{"formula": "Zr₂GeSiO₈", "sg": "I4̄", "case": "neutral interstitial oxygen (Oᵢ), 24-atom host supercell", "xc": "optB88-vdW", "calculated widest gap near the Fermi level [eV]": 4.060, "calculated gap between filled and empty levels [eV]": 4.060}
{"formula": "Sn₄S₅Se₃", "sg": "R3m", "case": "substitutional aluminum impurity at the tin site (AlSn) (next to 3 S and 3 Se), 1-in-8 replacement", "xc": "HSE06", "calculated widest gap near the Fermi level [eV]": 0.924, "calculated gap between filled and empty levels [eV]": 0.000, "net spin moment of the cell [μB]": 1, "largest spin moment on one atom [μB]": 0.220, "lab value": "undoped SnS1.25Se0.75 (alloy, P-3m1): optical gap = 1.71 eV (300 K, piezoreflectance)"}
{"formula": "CdHgSSe", "sg": "R3m", "case": "neutral S-on-Se antisite, 28-atom cell", "xc": "HSEsol", "calculated widest gap near the Fermi level [eV]": 0.777, "calculated gap between filled and empty levels [eV]": 0.777}
{"formula": "MgZn₂Te₃", "sg": "Cm", "case": "neutral tellurium vacancy (VTe) (site 1 of 6), 36-atom host supercell", "xc": "HSE06@PBE", "calculated widest gap near the Fermi level [eV]": 2.216, "calculated gap between filled and empty levels [eV]": 2.216}
{"formula": "half-Heusler YPtSb", "xc": "HSE06@PBE", "calculated widest gap near the Fermi level [eV]": 0.754, "calculated gap between filled and empty levels [eV]": 0.754, "lab value": "band gap = 0.16 eV (high-temperature resistivity)"}
{"formula": "Pb₅S₃Se₂", "sg": "C2/m", "xc": "HSE06@PBE", "calculated widest gap near the Fermi level [eV]": 0.776, "calculated gap between filled and empty levels [eV]": 0.776}
{"formula": "Cs₂PbO₃", "sg": "Cmcm", "xc": "HSE06", "calculated widest gap near the Fermi level [eV]": 2.932, "calculated gap between filled and empty levels [eV]": 2.932}
{"formula": "Mg₂ZnO₃", "sg": "P3̄m1", "case": "substitutional copper impurity at the zinc site (CuZn), 1-in-6 replacement", "xc": "r2SCAN+D3(BJ)-ATM", "calculated widest gap near the Fermi level [eV]": 1.011, "calculated gap between filled and empty levels [eV]": 1.011}
{"formula": "AsSbSTe2", "sg": "R3m", "xc": "optB86b-vdW", "remark": "doubtful: the k-points may have missed a band edge, or a crossing of bands", "calculated widest gap near the Fermi level [eV]": 0.217, "calculated gap between filled and empty levels [eV]": 0.217}
{"formula": "InAlN₂", "sg": "R3m", "case": "neutral aluminum on the indium site (AlIn), 28-atom host supercell", "xc": "HSE06@PBE", "calculated widest gap near the Fermi level [eV]": 2.033, "calculated gap between filled and empty levels [eV]": 2.033, "lab value": "Al0.5In0.5N (alloy, wurtzite, P63mc): optical gap = 2.56 eV (film, sputtered on sapphire, degenerate n-type 10^20-10^21 cm-3, Burstein-Moss shifted)"}
{"formula": "Ge₂Si₃", "sg": "Imm2", "case": "substitutional antimony impurity at the germanium site (SbGe) (site 2 of 4), 1-in-12 replacement", "xc": "rev-vdW-DF2", "calculated widest gap near the Fermi level [eV]": 0.468, "calculated gap between filled and empty levels [eV]": 0.000}
{"formula": "SiGe₅N₈", "sg": "Pm", "xc": "HSE06@PBE", "calculated widest gap near the Fermi level [eV]": 4.047, "calculated gap between filled and empty levels [eV]": 4.047}